DFT results

Task: estimate the WC result for a sheet of TiF3 (titanium(III) fluoride) (both in-plane lattice constants changed by +2%).
Answer: work function 4.74 eV

Q: What does PET-MAD-S 1.6 (machine-learned potential) give for Al11 Ga1 in Amm2, no. 38?
A: The lowest optical phonon at the zone centre (negative if imaginary) is 65.28 cm⁻¹.

Task: estimate the r2SCAN result for Ba3 O9 Ta1 Ti2 in P4/mmm, no. 123 (uniaxial strain ε = -4.5% along [100]).
Answer: net moment 0.05 μB/atom

Q: What does PBE give for Ti2Nb2Ni2C in I-4m2?
A: The net moment is 0.00 μB/atom.

Task: estimate the mBJ result for rhombohedral BiFeO3 in R3c (+3.6% biaxial strain in the (0001) plane).
Answer: calculated smallest direct gap 2.226 eV

Task: estimate the LDA result for Al1 Ga5 N6 in P31m, no. 157.
Answer: volume 11.3 Å³/atom

Q: What does PET-OMat-S (machine-learned potential) give for Ba2ZnBiSb in Ima2 (+1.2% biaxial strain in the (100) plane)?
A: The energy relative to the unstrained cell is 2.117 meV/atom and the mean in-plane stress, positive in tension is 0.721 GPa.

Task: estimate the HSE03 result for Ga2 In1 N3 in Immm, no. 71.
Answer: calculated smallest direct gap 1.567 eV

Q: What does optB88-vdW give for ordered Mo0.5W0.5S2 in P-6m2, no. 187?
A: The volume is 18.5 Å³/atom.

Q: What does PBEsol give for alpha-gallium(III) nitride (uniaxial strain ε = -0.5% along [0001]) (remark: doubtful)?
A: The mean transverse strain is 0.099 %.

Q: What does PET-OMAD-S (machine-learned potential) give for C4 Ge4 Hf3 Si5 in Pm, no. 6?
A: The energy of formation is -0.05 eV/atom.

Q: What does PBEsol give for Mg1 Pb1 S1 Se1 in Pmm2, no. 25?
A: The volume is 30.0 Å³/atom.

Task: estimate the HSE03 result for Cl1 In2 P1 in P-6m2, no. 187.
Answer: calculated smallest direct gap 1.128 eV

Task: estimate the PBE result for L21 AuAgZn2 (+1.6% equibiaxial strain in (001)).
Answer: lowest optical phonon at the zone centre (negative if imaginary) 101.5 cm⁻¹

Task: estimate the PBE result for Mg4 O7 Zn3 in R3m, no. 160 (8 GPa).
Answer: change in volume -4.491 %

Q: What does LDA give for Cr2 Cu1 S2 Te2 in Cm, no. 8 (remark: doubtful: it includes the strain energy of another functional's geometry)?
A: The energy of formation is -0.33 eV/atom.

Task: estimate the MS2 result for S1 Se1 W1 in P-6m2, no. 187.
Answer: calculated smallest direct gap 0.926 eV
When S1 Se1 W1 (alloy, P63/mmc) is measured, the optical gap is 1.77 eV (1 layer, micro-photoluminescence peak).

Task: estimate the PBEsol result for C1 Mo1 Ti1 in R3m, no. 160.
Answer: energy of formation -0.48 eV/atom

Task: estimate the PBE+U result for Mg2 O8 V3 in P31c, no. 159.
Answer: volume 11.1 Å³/atom

Task: estimate the SevenNet-0 (machine-learned potential) result for C3 Nb4 Ta2 in Cm, no. 8.
Answer: volume 14.2 Å³/atom

Task: estimate the r2SCAN result for O6 Sr2 Ti1 Zr1 in Fm-3m, no. 225 ((111) in-plane biaxial strain of +2%, no out-of-plane cell relaxation).
Answer: mean distance to the nearest neighbour 2.168 Å, shortest distance from O to its first shell of neighbours 1.983 Å and longest distance from O to its first shell of neighbours 2.100 Å

Task: estimate the PBEsol result for ordered In0.375Ga0.625N in Pm, no. 6 (+1.5% equibiaxial strain in (001)).
Answer: volume 13.0 Å³/atom

Task: estimate the B3LYP result for GeHfO3 in Pm-3m (on the lattice of GeTiO3).
Answer: calculated smallest direct gap 3.396 eV

Q: What does PBE give for Pt1 W1 in P4/mmm, no. 123 (uniaxial strain ε = -3% along [110])?
A: The density of states within about 0.2 eV of the Fermi level is 0.715 states/eV per atom, the mean Fermi velocity is 4.616 10⁵ m/s, the energy relative to the unstrained cell is 9.026 meV/atom and the uniaxial stress, positive in tension is -5.826 GPa.